formula & symmetry & theory & lattice constant a [Å] & lattice constant b [Å] & lattice constant c [Å] & density [g/cm³] & mean distance to the nearest neighbour [Å] & shortest distance between two atoms [Å] & measured \\
\hline
titanium(IV) oxide-II & No. 60 & DFT (r2SCAN) & 4.549 & 5.515 & 4.909 & 4.307 & 1.881 & 1.881 & a = 4.531, b = 5.501, c = 4.906 Å (powder, on the paper's own axes), density 4.37 g/cm³ (srilankite) \\